Calculated properties

Task: estimate the r2SCAN result for TiFe3Co8Ge4 in Pm-3m.
Answer: mean atomic volume 11.8 Å^3/atom

Q: What does r2SCAN+rVV10 give for a (011)-oriented surface of Ra3SnSi3Se in Cc?
A: The surface energy γ is 0.69 J m⁻².

Q: What does r2SCAN give for NaSr2Ni4Al2Si2 in P4/mmm?
A: The mean atomic volume is 20.2 Å^3/atom.

Q: What does r2SCAN give for the (20-1) surface of K2Sn2O3 in C2/m?
A: The surface energy γ is 0.19 J m⁻².

Q: What does r2SCAN give for MgGaCrO4 in Imma?
A: The E_form is -2.50 eV atom⁻¹.

Q: What does HSE06 give for ordered Hf0.5Zr0.5Se2 in P2/m?
A: The computed smallest valence-to-conduction band separation at the same k-point is 1.22 eV.

Q: What does r2SCAN give for CuAlSi2P4 in I-4?
A: The E_form is -0.41 eV atom⁻¹.

Q: What does r2SCAN+U give for Rb2GeTe3O12 in R-3m (spin polarization neglected)?
A: The mean atomic volume is 13.9 Å^3/atom.

Task: estimate the r2SCAN+rVV10 result for Hg2GeSiAs4 in I-4.
Answer: E_form -0.01 eV atom⁻¹

Q: What does r2SCAN give for HeAl16 in Im-3m?
A: The E_form is 0.22 eV atom⁻¹.

Task: estimate the r2SCAN+rVV10 result for ScZrBi in I4/mmm.
Answer: mean atomic volume 24.0 Å^3/atom

Task: estimate the r2SCAN+rVV10 result for Ag3Ge5P6 in I-43m.
Answer: mean atomic volume 19.6 Å^3/atom
Measurements on it find a volume of 19.64 Å³/atom (diffraction).